Simulation summary

Compound & Symmetry & Functional & Remark & Result & expt. \\
\hline
α-cobaltous sulfate & - & r2SCAN+U & - & volume 11.2 Å³ per atom & CoSO4 (Pnma): volume 11.45 Å³/atom (diffraction) \\
NdNi2Sb2 & P4/nmm & r2SCAN & 4f moments left out & magnetic moment 0.00 μB per atom & - \\
Rh2In5(11-20) surface & P6_3/mmc, no. 194 & r2SCAN+rVV10 & - & surface energy 0.98 J/m² & - \\
LaAgF4 & P-6, no. 174 & HSEsol & - & volume 14.3 Å³ per atom & - \\
Ag4HgGe2S7 & Cc, no. 9 & r2SCAN with the gap of HSE06, with independent particles & - & film's extinction coefficient k at 532 nm 0.28; film's refractive index n at 532 nm 2.88 & - \\
LiTiPd6 & Fm-3m, no. 225 & PBEsol & - & phonon-limited resistivity at 300 K along the best direction 19.31 μΩ cm; ratio of the highest to the lowest resistivity by direction 1.00; phonon-limited resistivity at 77 K by Ziman's formula 3.38 μΩ cm; rise of the phonon-limited resistivity with temperature at 300 K 0.355 % per K; Drude lifetime of the electrons at 300 K 11.1 fs; plasma energy in PBEsol 4.77 eV & - \\
CaPt3B & P4mm & r2SCAN & - & magnetic moment 0.00 μB per atom & - \\
NaLi6Cu6 & Immm, no. 71 & r2SCAN+rVV10 & - & volume 14.4 Å³ per atom & - \\